| crystal | symmetry | system | expt. | theory | remark | result |
|---|---|---|---|---|---|---|
| FePd2Se2 | Ibam | - | - | PBEsol+DMFT | - | theoretical bandgap energy 0.00 eV |
| TiRuPtCu | Pmmm | under an applied pressure of 6 GPa | - | LDA+SOC | - | V/N 12.9 A^3/atom |
| Nb2W5 | R-3m | (11-20) biaxial strain, ε = -1% | - | r2SCAN | - | theoretical bandgap energy 0.00 eV |
| C10H4F2O2S | Pnma | under an applied pressure of 6 GPa | - | HSE06+D3 | - | theoretical lowest direct bandgap 4.310 eV; hole conductivity effective mass (directional harmonic mean) 2.678 m_0 |
| C6H6Se4 | P21 | - | - | HSE06+D3 | - | V/N 14.9 A^3/atom |
| ScPtCuTl | F-43m | - | - | r2SCAN | - | ΔE_f -0.47 eV/atom |
| SnMo3S6Te2 | P3m1 | - | - | rMS-RPBEl | doubtful: it includes the strain energy of another functional's geometry | ΔE_f -0.36 eV/atom |
| Ba2DySbO6 | Fm-3m | - | - | PBEsol+SOC | - | highest spin magnetic moment among all atomic sites 4.739 Bohr magnetons; maximum absolute site-resolved orbital moment m_orb 2.575 Bohr magnetons |
| Ti2AlSi2 | Immm | - | - | GAM | - | ΔE_f -0.78 eV/atom |
| FeNbO3 | R-3c | - | - | v2-sregTM | - | density of electronic states g(E) within roughly 0.2 eV on either side of the Fermi level 0.567 states/eV per atom; spin polarization P close to the Fermi level -93.45 %; highest spin magnetic moment among all atomic sites 3.270 Bohr magnetons |
| TaPt2Se3Te3 | P3m1 | on the lattice of VPt2Se3Te3 | - | r²SCAN+D3(BJ) | - | avg. NN distance r_NN 2.617 angstrom; mean Ta-site bond distance (CN = 6) 2.727 angstrom |
| AgFeRh4Al2 | P4/mmm | - | - | r2SCAN | - | transverse wave speed c_T in a polycrystalline solid 2.986 km/s; Debye temperature (elastic) 414.2 K |
| Ag2AuIn | P4/mmm | - | - | PBEsol | - | theoretical bandgap energy 0.00 eV |
| Ag2CO3 | P21/m | - | formation enthalpy -506 kJ/mol (monoclinic, 298 K) | r2SCAN | - | ΔE_f -0.87 eV/atom |
| CrSb2 | Pnn2 | - | CrSb2 (orthorhombic marcasite, Pnnm): ordered moment 1.9 μB (for Cr, neutron diffraction) | LDA | - | density of electronic states g(E) within roughly 0.4 eV on either side of the Fermi level 0.503 states/eV per atom; highest spin magnetic moment among all atomic sites 2.236 Bohr magnetons |
| Ba2BiTaO6 | C2/m | uniaxial strain ε = +0.75% along [001] | Ba2BiTaO6 (R-3): band gap 3.2 eV (film, 40 nm, optical absorption) | CAM-B3LYP | - | theoretical lowest direct bandgap 6.438 eV; median photon energy of the optical transitions 11.49 eV |
| AuPb | P63/mmc | - | - | optB88-vdW | without LO-TO splitting | highest Γ-point phonon frequency 126 cm-1 |
| ScAgGe2 | P4/nmm | - | - | HSE03 | - | lowest optical phonon frequency at Γ (imaginary shown as negative) 59.64 cm-1 |
| C4H2N10O7 | Pc | under an applied pressure of 6 GPa | - | r²SCAN+D3(BJ) | - | hole conductivity effective mass (directional harmonic mean) 2.635 m_0 |
| ZnHg3S2Se2 | Fmm2 | - | - | PBEsol | - | calculated density 7.261 g/cc; avg. NN distance r_NN 2.449 angstrom; cell parameter a 8.284 angstrom; length of lattice vector b 8.354 angstrom; lattice parameter c 11.76 angstrom; mean Zn-site bond distance (CN = 4) 2.390 angstrom |
| PdPt2NiGe2 | P3m1 | - | - | PBEsol | - | ΔE_f -0.40 eV/atom |
| CoNiAl2 | Pmma | - | - | LDA | - | density of electronic states g(E) within roughly 0.2 eV on either side of the Fermi level 0.567 states/eV per atom |
| Fe2ZnSi | P4/mmm | +3% uniaxial strain along [001] | - | PBEsol | - | density of electronic states g(E) within roughly 0.2 eV on either side of the Fermi level 0.951 states/eV per atom; mean carrier speed at the Fermi energy 2.718 10⁵ m/s; spin polarization P close to the Fermi level -64.57 %; highest spin magnetic moment among all atomic sites 0.726 Bohr magnetons; MAE per atom (> 0 for easy axis) 0.032 meV per atom; magnetocrystalline anisotropy energy density (positive for an easy axis) 0.466 MJ/m³ |
| Co2AuSn | P4/mmm | -2% biaxial strain in the (100) plane | - | LDA | - | total magnetic moment per atom 0.27 μB per atom |